When CoNb3Zr (R3m) is calculated with PET-OMat-S (machine-learned potential), the elastic tensor component C44 is 44.11 GPa, the Hill-averaged Poisson ratio is 0.378, the isotropic aggregate VP is 4.955 km/s, the transverse elastic wave velocity in the polycrystal is 2.194 km/s and the Debye temperature (elastic) is 284.7 K. We ran rVV10 on C18H14O2S2 (P-1) (4 GPa) and found that its V/N is 8.7 Å^3/atom. When C18H14O2S2 (P-1) at ambient pressure is measured, the volume is 10.94 Å³/atom (293 K, diffraction). We ran optB88-vdW on ordered Ta0.5Nb0.5C (Pm) and found that its calculated energy gap is 0.00 eV. When Pb4SnSe5 (R-3m) is calculated with optB88-vdW, the calculated energy gap is 0.33 eV.